formula & space group & case & lab value & method & result \\
\hline
tetragonal silver indium selenide (AgInSe$_2$) & P4/nmm & (100) slab, film thickness 3.9 Å & - & DFT-r2SCAN & work function 4.38 eV \\
diamond cubic silicon & Fd$\bar{3}$m & - & volume = 20.02 Å³/atom (300 K, diffraction) & MACE-MPA-0 (machine-learned potential) & volume 20.4 Å³/atom \\